Calculated properties

tetragonal GeO₂ was studied in r2SCANh, where its calculated least direct gap equals 3.67 eV. In the lab, GeO2 (P42/mnm) shows a band gap of 4.6 eV (rutile, single crystal, spectroscopic ellipsometry).
perovskite KZnF3 (space group Pm-3m) was studied in r2SCAN+D3, where its calculated least direct gap equals 6.71 eV.
Within vdW-DF-cx, cotunnite-type BaH₂ is found to have a calculated least direct gap of 3.33 eV.
rhombohedral CsGeCl₃ (geometry from r2SCAN plus rVV10 nonlocal correlation) was studied in r2SCAN0, where its calculated least direct gap equals 3.28 eV.
Within AM05, orthorhombic perovskite NaMnF₃ is found to have a calculated least direct gap of 2.39 eV.
hexagonal LaBr₃ (space group P6₃/m) (geometry from r2SCAN plus rVV10 nonlocal correlation) was studied in r2SCANh, where its calculated least direct gap equals 4.57 eV. When it is measured, the band gap is 5.9 eV.
Within r2SCAN+D3, tetragonal Ca₁₂Al₁₄O₃₃ (space group I4̄) is found to have a calculated least direct gap of 2.27 eV. Measurements on Ca12Al14O33 (I-43d) find a band gap of 6.5 eV (undoped insulator, to cage conduction band).
Within revPBE, orthorhombic Ba₃Dy₂P₄S₁₆ (space group Pbcn) (remark: 4f levels left out) is found to have a calculated least direct gap of 2.49 eV.
CsInCl3 (space group I4/m) was studied in HSE06 hybrid DFT, where its calculated least direct gap equals 3.11 eV. In the lab, it shows an optical gap of 3.0 eV (charge-ordered distorted double perovskite, 300 K, optical absorbance).
Cd12Ge17B8O58 (space group P-4) (on the r2SCAN structure) was studied in HLE17, where its calculated least direct gap equals 3.05 eV.
Within HSE06 hybrid DFT, Cs2ZnGe3Se8 (space group P212121) is found to have a calculated least direct gap of 2.47 eV. When it is measured, the band gap is 2.31 eV (orthorhombic).
Within vdW-DF3-opt2, δ-Y₂S₃ (space group P2₁/m) is found to have a calculated least direct gap of 1.40 eV. Experiment gives it a band gap of 2.58 eV (monoclinic).